Computed values

## hexagonal Bi2Ge2Te5 (P-3m1)
HSE06 results
computed least direct gap: 1.03 eV

## C2O2N2S2 (C2/c)
r²SCAN+D4 results
computed least direct gap: 1.17 eV

## AlNaK<sub>2</sub>H<sub>5</sub> (C2)
HSE06 results
computed least direct gap: 0.78 eV

## Rb2PdP2 (Cmcm)
HSE06 results
computed least direct gap: 2.00 eV

## CrLiS<sub>2</sub> (P-3m1)
r²SCAN+rVV10 results
computed least direct gap: 1.85 eV

## CsCuI2 (I-42d)
HSE06 results
computed least direct gap: 2.82 eV

## Na<sub>2</sub>BaMgP<sub>2</sub>O<sub>8</sub> (P-3)
HSE06 results
computed least direct gap: 7.37 eV

## AlGaCu<sub>2</sub>S<sub>4</sub> (I-4)
HSE06 results
computed least direct gap: 2.61 eV

## Zn<sub>4</sub>RbAs<sub>3</sub> (P6<sub>3</sub>/mmc)
HSE06 results
computed least direct gap: 0.31 eV
lab value: Zn4RbAs3 (P4/mmm): band gap = 0.58 eV (polycrystal, Arrhenius fit of intrinsic resistivity above 595 K)

## KB2PO6 (Cc)
r²SCAN results
computed least direct gap: 7.18 eV

## LiP (P21/c)
HSE06 results
computed least direct gap: 1.80 eV

## AlMgCsF<sub>6</sub> (Imma)
HSE06 results
computed least direct gap: 9.52 eV

## SnCdK<sub>2</sub>Te<sub>4</sub> (I-42m)
HSE06 results
computed least direct gap: 1.69 eV

## TaAlEu<sub>2</sub>O<sub>6</sub> (Fm-3m)
HSE06 results
computed least direct gap: 2.12 eV
density: 8.56 g/cm³

## ilmenite-type sodium niobate (R-3)
r²SCANh results
computed least direct gap: 5.50 eV
density: 4.28 g/cm³
energy above competing phases: -49 meV/atom
lab value: NaNbO3 (Pbcm): smallest direct gap = 4.45 eV (295 K, spectroscopic ellipsometry); NaNbO3 (orthorhombic, Pbcm): density = 4.55 g/cm³

## PtRb<sub>2</sub>N<sub>2</sub> (Immm)
HSE06 results
computed least direct gap: 2.05 eV

## CdInAlTe4 (I-4)
HSE06 results
computed least direct gap: 1.67 eV
density: 5.28 g/cm³
energy above competing phases: 8 meV/atom

## sodium hydroxide (Pnma)
r²SCAN+rVV10 results
computed least direct gap: 4.45 eV

## double perovskite CoCa<sub>2</sub>TeO<sub>6</sub>
r²SCAN+U results
computed least direct gap: 2.86 eV

## PdCs<sub>2</sub>I<sub>4</sub> (P4/mmm)
HSE06 results
computed least direct gap: 2.27 eV

## cubic double perovskite MoCaBa<sub>2</sub>O<sub>6</sub>
r²SCANh results
computed least direct gap: 3.37 eV
density: 5.74 g/cm³
energy above competing phases: -46 meV/atom

## chalcopyrite zinc tin phosphide (I-42d)
HSE06 results
computed least direct gap: 1.68 eV
lab value: band gap = 1.45 eV (chalcopyrite)

## scheelite lutetium niobate
HSE06 results
computed least direct gap: 5.45 eV

## HSi<sub>2</sub>O<sub>3</sub>Cl (R3m)
optB86b-vdW results
computed least direct gap: 6.02 eV